{"formula": "TiPbN₂", "sg": "R-3m", "case": "at 8 GPa", "xc": "WC", "DOS within ~0.2 eV of E_F [states/eV per atom]": 0.146}
{"formula": "Ni₂CoFe₂", "sg": "I4mm", "case": "-3.6% uniaxial strain along [001]", "xc": "DFT (PBEsol)", "remark": "doubtful", "DOS within ~0.2 eV of E_F [states/eV per atom]": 1.110, "spin polarization around the Fermi energy [%]": -47.35, "E_strain [meV per atom]": 8.790}
{"formula": "BiInS₂", "sg": "P3m1", "case": "on the lattice of AgBiS2", "xc": "rev-vdW-DF2", "DOS within ~0.2 eV of E_F [states/eV per atom]": 0.696, "mean Fermi velocity ⟨v_F⟩ [10⁵ m/s]": 2.997}
{"formula": "NiCoPtSi₆", "sg": "Imm2", "xc": "DFT (PBE)", "DOS within ~0.2 eV of E_F [states/eV per atom]": 0.149}
{"formula": "HfSi₂", "sg": "Fddd", "xc": "DFT (PBE)", "DOS within ~0.2 eV of E_F [states/eV per atom]": 0.304}
{"formula": "Bi₃Ga₂In", "sg": "P3m1", "case": "-1.6% biaxial strain in the (0001) plane", "xc": "DFT (PBE)", "DOS within ~0.2 eV of E_F [states/eV per atom]": 0.127, "E_strain [meV per atom]": 3.935, "mean biaxial stress (tension positive) [GPa]": -1.137}
{"formula": "MnSe", "sg": "P6₃/mmc", "case": "at 4 GPa", "xc": "DFT (PBEsol)", "remark": "not the ground state", "DOS within ~0.2 eV of E_F [states/eV per atom]": 0.818, "mean Fermi velocity ⟨v_F⟩ [10⁵ m/s]": 3.783, "spin polarization around the Fermi energy [%]": -14.73, "largest local magnetic moment (spin contribution) [μB]": 3.222}
{"formula": "θ-TaN", "sg": "P-6m2", "case": "+1.5% biaxial strain in the (0001) plane, other dimensions held", "xc": "PBE+SOC", "DOS within ~0.2 eV of E_F [states/eV per atom]": 0.023}
{"formula": "rock-salt ScN", "xc": "DFT (PBEsol)", "DOS within ~0.2 eV of E_F [states/eV per atom]": 0.029, "arithmetic mean of the Voigt and Reuss shear moduli [GPa]": 169.3, "isotropic Young's modulus in the Voigt–Reuss–Hill (VRH) scheme [GPa]": 402.7, "C11 [GPa]": 437.5, "C12 [GPa]": 105.0, "C44 [GPa]": 171.4}
{"formula": "Cd₂Si₂P₃I₃", "sg": "Cm", "xc": "DFT-LDA", "DOS within ~0.2 eV of E_F [states/eV per atom]": 0.240}
{"formula": "beta-Co", "xc": "LDA+SOC", "DOS within ~0.2 eV of E_F [states/eV per atom]": 1.185, "mean Fermi velocity ⟨v_F⟩ [10⁵ m/s]": 3.544, "largest local magnetic moment (spin contribution) [μB]": 1.583, "measured": "Co (cubic close-packed (fcc), nanocrystalline, Fm-3m): ordered moment = 1.8 μB (film, 21.6 nm, for Co, 300 K, SQUID magnetometry)"}
{"formula": "CoPdOSe", "sg": "R3m", "xc": "WC", "DOS within ~0.2 eV of E_F [states/eV per atom]": 0.659, "mean Fermi velocity ⟨v_F⟩ [10⁵ m/s]": 2.076}
{"formula": "Cd₂K₄CS₂", "sg": "P4/mmm", "xc": "DFT (PBE)", "DOS within ~0.2 eV of E_F [states/eV per atom]": 0.552}
{"formula": "FeZrSr₂O₆", "sg": "Fm-3m", "xc": "DFT-LDA", "DOS within ~0.2 eV of E_F [states/eV per atom]": 0.360, "spin polarization around the Fermi energy [%]": -99.92, "largest local magnetic moment (spin contribution) [μB]": 1.733}
{"formula": "SnPbBa₂O₆", "sg": "P4/mmm", "case": "on the lattice of Sr2PbSnO6", "xc": "DFT (PBE)", "remark": "doubtful", "DOS within ~0.2 eV of E_F [states/eV per atom]": 0.044}
{"formula": "Nb₂Se₃Te", "sg": "P3m1", "xc": "PBE+D3(BJ)", "DOS within ~0.2 eV of E_F [states/eV per atom]": 0.978}
{"formula": "CuS", "sg": "P4₂/mmc", "xc": "SCAN", "DOS within ~0.2 eV of E_F [states/eV per atom]": 0.380, "mean Fermi velocity ⟨v_F⟩ [10⁵ m/s]": 6.394}
{"formula": "NbTiHfN₃", "sg": "P3m1", "case": "-2.4% biaxial strain in the (0001) plane, other dimensions held", "xc": "DFT (PBEsol)", "DOS within ~0.2 eV of E_F [states/eV per atom]": 0.379, "E_strain [meV per atom]": 26.70, "mean biaxial stress (tension positive) [GPa]": -17.93}
{"formula": "A15 Mo3Ge", "sg": "Pm-3n", "case": "on the lattice of Mo3Si", "xc": "DFT (PBE)", "DOS within ~0.2 eV of E_F [states/eV per atom]": 0.520}
{"formula": "IrCoNi2Si4", "sg": "Pm", "case": "-1.2% biaxial strain in the (001) plane", "xc": "DFT (PBE)", "DOS within ~0.2 eV of E_F [states/eV per atom]": 0.357, "E_strain [meV per atom]": 3.583, "mean biaxial stress (tension positive) [GPa]": -3.824}
{"formula": "Pb2CuCdO4", "sg": "P4/mmm", "case": "at 3 GPa", "xc": "DFT (PBE)", "DOS within ~0.2 eV of E_F [states/eV per atom]": 0.105}
{"formula": "YSb", "sg": "Fm-3m", "case": "on the lattice of ScSb", "xc": "r2SCAN meta-GGA", "DOS within ~0.2 eV of E_F [states/eV per atom]": 0.123}
{"formula": "Ti3VC2N2", "sg": "R-3m", "case": "-1.6% uniaxial strain along [0001]", "xc": "DFT (PBE)", "DOS within ~0.2 eV of E_F [states/eV per atom]": 0.425, "E_strain [meV per atom]": 3.424, "stress along the uniaxial loading direction (positive for tension) [GPa]": -7.068}
{"formula": "NiIr₂Si₆", "sg": "Immm", "xc": "DFT (PBE)", "DOS within ~0.2 eV of E_F [states/eV per atom]": 0.253}
{"formula": "Mn₂P", "sg": "P-62m", "xc": "DFT (PBEsol)", "DOS within ~0.2 eV of E_F [states/eV per atom]": 0.888, "spin polarization around the Fermi energy [%]": 40.55, "largest local magnetic moment (spin contribution) [μB]": 2.542, "measured": "ordered moment = 1.68 μB (hexagonal, for Mn, 4.2 K, Mn II site)"}
{"formula": "VTi₃Si₂Ge₂", "sg": "Pmmm", "xc": "r2SCAN meta-GGA", "remark": "doubtful: the average over energy may be far from the value at the Fermi level itself, and can even change the other way", "DOS within ~0.2 eV of E_F [states/eV per atom]": 0.585}
{"formula": "C49 HfGe₂", "case": "+1% biaxial strain in the (001) plane", "xc": "r2SCAN meta-GGA", "DOS within ~0.2 eV of E_F [states/eV per atom]": 0.271, "E_strain [meV per atom]": 2.438, "mean biaxial stress (tension positive) [GPa]": 2.237}
{"formula": "Ag2BaSnS4", "sg": "C2/m", "case": "on the lattice of Ag2PbSnS4", "xc": "DFT (PBEsol)", "remark": "doubtful", "DOS within ~0.2 eV of E_F [states/eV per atom]": 0.321}
{"formula": "WHfO₄", "sg": "I-4m2", "xc": "DFT (PBE)", "DOS within ~0.2 eV of E_F [states/eV per atom]": 0.398}
{"formula": "CrN", "sg": "P6₃/mmc", "xc": "DFT (PBEsol)", "DOS within ~0.2 eV of E_F [states/eV per atom]": 0.677}
{"formula": "InCu₄", "sg": "P-6m2", "xc": "PBE+D4", "DOS within ~0.2 eV of E_F [states/eV per atom]": 0.280}
{"formula": "B2 MoW", "case": "-3% uniaxial strain along [111]", "xc": "DFT (PBEsol)", "DOS within ~0.2 eV of E_F [states/eV per atom]": 0.530, "E_strain [meV per atom]": 16.69, "stress along the uniaxial loading direction (positive for tension) [GPa]": -11.90}